Q: What does r²SCAN+rVV10 give for Ba2ZnAs2 in Ibam?
A: The average volume per atom is 30 Å^3/atom.
As measured, it has a volume of 30.14 Å³/atom (200 K, diffraction).

Q: What does r²SCAN give for YNiAl in P-62m?
A: The average volume per atom is 18 Å^3/atom.

Task: estimate the r²SCAN+rVV10 result for cubic Tl$_{3}$NbS$_{4}$ in I-43m, no. 217.
Answer: average volume per atom 28 Å^3/atom

Task: estimate the r²SCAN+rVV10 result for tetragonal ZrPdAu in I4mm, no. 107.
Answer: average volume per atom 18 Å^3/atom

Q: What does r²SCAN give for In2Hf2Nb2N3 in R-3m?
A: The average volume per atom is 15 Å^3/atom.

Q: What does r²SCAN+rVV10 give for tetragonal Cu$_{2}$BeI$_{4}$ in I4$_{1}$/a, no. 88?
A: The average volume per atom is 32 Å^3/atom.

Task: estimate the r²SCAN result for L21 Ru$_{2}$FeSn.
Answer: average volume per atom 15 Å^3/atom
As measured, it has a volume of 14.91 Å³/atom (diffraction).

Task: estimate the r²SCAN+rVV10 result for rhombohedral NbTcO$_{6}$ in R3, no. 146.
Answer: average volume per atom 13 Å^3/atom

Task: estimate the HSE06+D3 result for YSeF in Pmmn.
Answer: average volume per atom 23 Å^3/atom
In experiments on YSeF (Pnma), the volume is 21.28 Å³/atom (diffraction).

Q: What does r²SCAN give for TmRhSi3 in I4mm?
A: The average volume per atom is 17 Å^3/atom.

Task: estimate the r²SCAN result for As2 Nd1 Ni2 in Pnma, orthorhombic (no spin).
Answer: average volume per atom 17 Å^3/atom
In experiments on As2 Nd1 Ni2 (P4/nmm), the volume is 16.15 Å³/atom (diffraction).

Task: estimate the r²SCAN result for LaLuO3 in R3c.
Answer: average volume per atom 15 Å^3/atom

Task: estimate the r²SCAN+D4 result for Cu2ZnHfTe4 in I-42m.
Answer: average volume per atom 28 Å^3/atom

Task: estimate the r²SCAN+rVV10 result for NaZn3AlS5 in Cmc21.
Answer: average volume per atom 21 Å^3/atom

Q: What does r²SCAN give for orthorhombic Cs$_{2}$SbF$_{5}$ in Cmcm, no. 63?
A: The average volume per atom is 21 Å^3/atom.

Task: estimate the r²SCAN result for cubic RaRh$_{2}$ in P4$_{3}$32, no. 212.
Answer: average volume per atom 26 Å^3/atom